Calculated properties

Crystal; Symmetry; Method; Remark; Result; measured
Ca₄NiO₅; R3̄m, No. 166; r2SCAN; the magnetic order is undecided; "largest atomic moment 1.64 μB; magnetisation 0.18 T; lead of parallel spins over the best other order 0.0 meV per magnetic atom"; -
FeCl2·2H2O; C2/m; r2SCAN+rVV10; -; "largest atomic moment 3.38 μB; magnetisation 0.00 T; lead of parallel spins over the best other order -2 meV per magnetic atom"; saturation moment per atom = 0.4722 μB (in a saturating field, 4 K, static-field magnetization)
FeTe; Cmme, No. 67; r2SCAN+U+rVV10; -; "largest atomic moment 3.30 μB; magnetisation 0.00 T; lead of parallel spins over the best other order -195.1 meV per magnetic atom"; FeTe (P4/nmm): ordered moment = 2.3 μB (for Fe, approximate)
Co₉Cu₂Ni₆Y₂; R3̄m, No. 166; r2SCAN; -; "largest atomic moment 1.89 μB; magnetisation 0.87 T; size of the spin polarisation at Fermi level 40 %; lead of parallel spins over the best other order 121 meV per magnetic atom"; -
Cl₅Mo; P1̄, No. 2; r2SCAN+U+rVV10; the magnetic order is undecided; "largest atomic moment 0.77 μB; magnetisation 0.08 T; lead of parallel spins over the best other order 0.0 meV per magnetic atom"; -
GdTa2Ge2; P4/mmm; r2SCAN; -; "largest atomic moment 7.11 μB; magnetisation 0.85 T; size of the spin polarisation at Fermi level 3 %; lead of parallel spins over the best other order 1 meV per magnetic atom"; -
Be2NiFeO4; P-3m1; r2SCAN+U; the magnetic order is undecided; "largest atomic moment 3.97 μB; magnetisation 0.98 T; size of the spin polarisation at Fermi level 100 %; lead of parallel spins over the best other order 0.0 meV per magnetic atom"; -
GdHgPd; P6̄2m, No. 189; r2SCAN; -; "largest atomic moment 7.14 μB; magnetisation 1.32 T; size of the spin polarisation at Fermi level 13 %; lead of parallel spins over the best other order 6 meV per magnetic atom"; -
AlH₂MoO₄; Fdd2, No. 43; r2SCAN; -; "largest atomic moment 1.61 μB; magnetisation 0.00 T; lead of parallel spins over the best other order -63 meV per magnetic atom"; -
As₂Be₂Eu; P3̄m1, No. 164; r2SCAN; -; "largest atomic moment 6.80 μB; magnetisation 0.89 T; size of the spin polarisation at Fermi level 100 %; lead of parallel spins over the best other order 6 meV per magnetic atom"; -
EuO₈P₂Zr; C2/m, No. 12; r2SCAN; the magnetic order is undecided; "largest atomic moment 6.78 μB; magnetisation 0.49 T; lead of parallel spins over the best other order 0.0 meV per magnetic atom"; -
Cl₆LiMnV; P312, No. 149; r2SCAN+U+rVV10; the magnetic order is undecided; "largest atomic moment 4.48 μB; magnetisation 0.42 T; lead of parallel spins over the best other order 0.0 meV per magnetic atom"; -
Fe₆K₂O₁₁; P1, No. 1; r2SCAN; -; "largest atomic moment 3.61 μB; magnetisation 0.03 T; size of the spin polarisation at Fermi level 13 %; lead of parallel spins over the best other order -334 meV per magnetic atom"; -
F₃HOPd₂; P2₁, No. 4; r2SCAN; -; "largest atomic moment 1.31 μB; magnetisation 0.00 T; lead of parallel spins over the best other order -110 meV per magnetic atom"; -
CrFeO₅Sr₂; Ima2, No. 46; r2SCAN+U; -; "largest atomic moment 3.68 μB; magnetisation 0.00 T; lead of parallel spins over the best other order -130 meV per magnetic atom"; -
Bi₅MnPr₃; P6₃/mcm, No. 193; r2SCAN; 4f moments left out; "largest atomic moment 4.19 μB; magnetisation 0.17 T; size of the spin polarisation at Fermi level 31 %; lead of parallel spins over the best other order 40 meV per magnetic atom"; -